DFT results

tetragonal SrNiSn3 (#107); DFT-LDA; mean atomic volume: 23.1 Å³ per atom; vs experiment: volume 24.44 Å³/atom (diffraction)